First-principles data

TiHfC₂ (titanium hafnium carbide) [R-3m] was studied in rSCAN, where its density of states N(E) averaged over approximately E_F ± 0.2 eV equals 0.129 states/eV per atom.

Li₂N₂S₃O₃ [C2] (-1% axial strain in the [100] direction) was studied in r²SCAN, where its mean atomic volume equals 14.4 Å3/atom.

Within MACE-MPA-0 (machine-learned potential), In2Al2As2SbP [P1] (P1 order with 67% unlike pairs) is found to have a shear modulus (VRH average) of 26.51 GPa, an E_VRH of 69.39 GPa, a highest zone-center phonon frequency of the computed cell of 384.5 1/cm, a total energy with respect to the Pm-ordered phase of -5.793 meV per atom, an isotropic Poisson ratio (VRH) of 0.309 and an estimated Vickers hardness (empirical correlation) of 4.002 GPa.

Zr3Si3N8 [P-6] was studied in PBE, where its calculated density equals 4.022 g/cc, its nearest-neighbor distance averaged over all atoms equals 1.843 Å, its lattice parameter along the a axis equals 8.407 Å, its cell length c equals 3.170 Å and its mean bond length between the Zr site and its 4 nearest neighbours equals 2.049 Å.

A sheet of Ba3SnO4 was studied in PW91 (remark: doubtful), where its ionization energy equals 3.37 eV.

Within PBEsol, dhcp magnesium metal [P6₃/mmc] is found to have a density of states N(E) averaged over approximately E_F ± 0.2 eV of 0.431 states/eV per atom.

intermetallic NbCu [Pm-3m] was studied in LDA, where its mean Fermi velocity ⟨v_F⟩ equals 4.232 10⁵ m/s.

Within PBEsol, lanthanum orthoferrite [Pnma] ((010) plane strained biaxially by +2.25%) is found to have a lattice parameter along the a axis of 5.508 Å, a unit cell dimension b of 7.497 Å, a cell length c of 5.570 Å, a calculated density of 7.010 g/cc, a nearest-neighbor distance averaged over all atoms of 2.045 Å and a shortest Fe nearest-neighbour distance of 1.909 Å. Experiment gives LaFeO3 (Pnma) a = 5.551, b = 7.854, c = 5.545 Å (powder XRD, on the paper's own axes). Experiment gives unstrained LaFeO3 (orthorhombic perovskite, Pbnm setting, Pnma) a density of 6.656 g/cm³ (X-ray density).

Within PBEsol, famatinite Cu₃SbS₄ (+1.5% biaxial strain parallel to (001), zero out-of-plane strain) is found to have a calculated E_g of 0.00 eV. Experiment gives unstrained Cu3SbS4 (famatinite, I-42m) a band gap of 0.74 eV (298 K).

Within PBEsol, TiFePd3Ni3 [P-4m2] (on the lattice of MnFePd3Ni3) is found to have a density of states N(E) averaged over approximately E_F ± 0.2 eV of 0.501 states/eV per atom, a spin polarisation near the Fermi level of -48.94 % and a largest atomic spin magnetic moment of 3.125 μB.

GeSi2 [P3m1] was studied in Tersoff (force field) (remark: without LO-TO splitting), where its highest-frequency Γ mode without LO–TO splitting equals 513 1/cm.

Within PBE, ScZnTlC2 [P-4m2] (at 5 GPa) is found to have a mean atomic volume of 16.0 Å3/atom.

Ge2Sb2Se2Te3 [Cm] was studied in MACE-MPA-0 (machine-learned potential), where its frequency of the lowest Γ-point optical mode (negative values denote imaginary frequencies) equals -95.19 1/cm.

Within PBEsol, intermetallic Hf₂Ta [P3m1] is found to have a heat of formation of 0.15 eV/atom.

Cr₅Ag₇O₁₂ (chromium silver oxide) [C2] was studied in PBE+U, where its mean atomic volume equals 12.0 Å3/atom.

InGaNSb [R3m] (+1.6% biaxial strain in the (10-10) plane) was studied in PBE, where its cell length c equals 20.36 Å, its calculated density equals 5.827 g/cc, its nearest-neighbor distance averaged over all atoms equals 2.212 Å, its shortest N nearest-neighbour distance equals 1.954 Å, its longest N bond length in the first coordination shell equals 1.954 Å and its ε_⊥ (normal to the (10-10) plane) equals -1.724 %.

Within MACE-MPA-0 (machine-learned potential), AuInTe₂ (gold indium telluride) [P3m1] (remark: without LO-TO splitting) is found to have a highest-frequency Γ mode without LO–TO splitting of 164 1/cm.

Within r²SCAN, TiO2 [P63/mmc] is found to have a m_e* of 1.03 m₀. As measured, TiO2 (anatase, I41/amd) has an electron mass of 1 m_e (approximate).

intermetallic Hf₅Ga₃ [P6₃/mcm] ((0001) plane strained biaxially by -1.2%) was studied in r²SCAN, where its density of states N(E) averaged over approximately E_F ± 0.4 eV equals 0.603 states/eV per atom, its energy difference ΔE with respect to the unstrained lattice equals 5.550 meV per atom and its mean in-plane normal stress in the tension-positive convention equals -3.847 GPa.

Within PBE, FeMn₂CSn [P4/mmm] is found to have a lattice parameter along the a axis of 3.882 Å, a cell length c of 3.891 Å, a calculated density of 8.393 g/cc and a nearest-neighbor distance averaged over all atoms of 2.103 Å.

Within GFN1-xTB (tight binding), Ga2AlPAs2 [I-4m2] (+3% biaxial strain in the (001) plane, other dimensions held) is found to have an energy difference ΔE with respect to the unstrained lattice of 15.85 meV per atom and a mean in-plane normal stress in the tension-positive convention of 3.540 GPa.

Within PBEsol, NiTi austenite (remark: without LO-TO splitting) is found to have a highest-frequency Γ mode without LO–TO splitting of 214 1/cm.

ScBiO₂Se [I4mm] was studied in GW (G0W0 from PBE), where its calculated E_g equals 2.03 eV.

Within r²SCAN, Sn₂ZrPbO₆ (tin zirconium lead oxide) [Fm-3m] is found to have a m_e* of 0.28 m₀.

A sheet of MoReSe4 was studied in PBE, where its workfunction equals 4.33 eV.

Within PBE0, LiCr2InF8 [I422] (spins ferromagnetic) is found to have a calculated E_g of 3.50 eV.

Within PBEsol, CHfSiO₆ [P1] (+3% biaxial strain parallel to (100), zero out-of-plane strain) is found to have a calculated E_g of 4.55 eV.

Within PBE, intermetallic NbWMo₅ [Fmm2] (-1.6% axial strain in the [001] direction) is found to have a density of states N(E) averaged over approximately E_F ± 0.2 eV of 0.527 states/eV per atom.

CdI2-type platinum(IV) selenide ((0001) plane strained biaxially by -1.5%) was studied in PBE+D3(BJ), where its ε_⊥ (normal to the (0001) plane) equals 2.217 %.

Within rev-vdW-DF2, a two-dimensional (2D) nanosheet of PTeSbSe₂ (at the lattice parameters of PTeAsSe₂) (remark: doubtful) is found to have an ionization energy of 4.74 eV.

Within AM05, intermetallic CoIn₃ [P4₂/mnm] ((001) plane strained biaxially by +1.5%) is found to have a calculated E_g of 0.00 eV.

tetragonal BaTiO3 [P4mm] (-0.5% biaxial strain in the (100) plane) was studied in PBE0, where its calculated smallest valence-to-conduction band gap at the same k-point equals 4.496 eV. In experiments on unstrained BaTiO3 (P4mm), the smallest direct gap is 3.05 eV (298 K, optical absorption).